First-principles data

formula	space group	system	theory	remark	volume [Å³/atom]	measured
tetragonal Cu2 Sc3	I4/mmm	at 4 gigapascals	HSEsol	-	17.8	-
β-RbSiH3	-	-	DFT (PBEsol)	-	17.1	-
cubic Ca1 Cu5	F-43m	-	r2SCAN meta-GGA	-	14.3	-
monoclinic Hf1 N1 Zr2	C2	-	r2SCAN+SOC	-	18.0	-
tetragonal Ba1 Li1 Na1 O4 Sn1	I-4	-	r2SCAN meta-GGA	-	14.9	-
trigonal Be2 Li1 Na1 Sb2	P-3m1	-	DFT (PBEsol)	-	19.4	-
hexagonal Be1 Cu1 P1	P6_3mc	-	SevenNet-l3i5 (machine-learned potential)	-	13.7	-
hexagonal Cs1 Dy1 S2	P6_3/mmc	-	PET-OMat-S (machine-learned potential)	-	29.3	-
orthorhombic K1 La1 O6 Ti2	Imm2	-	MACE-MPA-0+D3(BJ) (machine-learned potential)	-	11.9	-
Li2GaO2F	P-3m1	-	DFT-LDA	-	8.4	-
cubic Cu1 La1 Ni4	F-43m	-	HSE06 hybrid DFT	-	14.2	-
Sr2Ca	I4/mmm	-	rSCAN	-	52.1	-
IrPtSi2	Pmn21	-	DFT (PBEsol)	-	14.4	-
tetragonal Sn2 Y1 Zn1	P4/nmm	(001) in-plane biaxial strain of -0.5%	DFT (PBEsol)	-	22.3	-
orthorhombic Cl2 H1 Na1	Pnnm	-	r2SCAN meta-GGA	-	20.7	-
LaGa2Al4	Cmmm	-	DFT-LDA	-	18.6	-
monoclinic Cd5 S1 Se1 Te3	Cm	-	Stillinger-Weber (force field)	-	30.7	-
L10 NiFe	P4/mmm	(110) in-plane biaxial strain of +1%	r2SCAN meta-GGA	-	11.2	unstrained NiFe (P4/mmm): volume 11.49 Å³/atom (diffraction)
Mg3ZnO4	Pmmm	-2% uniaxial strain along [010]	rigid-ion Morse (force field)	-	9.3	-
ilmenite CdSnO3	R-3	-	r2SCAN meta-GGA	-	13.0	-
tetragonal Ba5 In1	P4/mmm	-	HSE12	-	58.7	-
rhombohedral C2 Ti3	R-3c	-	r2SCAN+SOC	-	11.9	-
In6GaAlP8	R3m	-	DFT (PBEsol)	-	24.1	-
cubic Hf1 Mn4 Zr1	F-43m	under uniaxial strain of -1% in the [110] direction	HSE06 hybrid DFT	doubtful	18.0	-
monoclinic Cd1 Ga2 Se2 Te2	C2	-	r2SCAN+D3(BJ)	-	28.8	-
trigonal C3 Nb2 Ta4	P31m	-	DFT (PBEsol)	-	13.7	-
rhombohedral As2 Hf1 Zn1	R-3m	-	r2SCAN meta-GGA	-	19.7	-
tetragonal Fr2 H3 Na1	I4/mmm	-	r2SCAN meta-GGA	-	27.8	-
orthorhombic Mg1 O2 Zn1	Pmmn	-	DFT (PBEsol)	-	9.5	-
Pb3Zn2Te5	C2/m	-	PET-OMAD-S (machine-learned potential)	-	28.8	-
gurimite (Ba3V2O8)	-	(0001) in-plane biaxial strain of -1%	HSE06 hybrid DFT	-	15.7	unstrained Ba3V2O8 (R-3m): volume 15.88 Å³/atom (diffraction)
ScB3N4	P-4m2	-	mBEEF	-	7.6	-